Simulation summary

DFT-r2SCAN run on Cu2CoSiS4 in I-42m (remark: not the ground state) finished: lattice parameter a = 5.195 Å, unit-cell edge length c = 10.42 Å, theoretical density = 4.043 g/cm³, average distance from each atom to its closest neighbor = 2.205 Å [measured: a = 5.269, c = 10.336 Å (295 K, powder XRD), density 3.9764 g/cm³ (tetragonal, calculated from X-ray cell)]
DFT-r2SCAN run on BeCu2Cl4 in I-42m, at 16 GPa finished: lattice parameter a = 4.654 Å, unit-cell edge length c = 9.968 Å, theoretical density = 4.275 g/cm³, average distance from each atom to its closest neighbor = 2.031 Å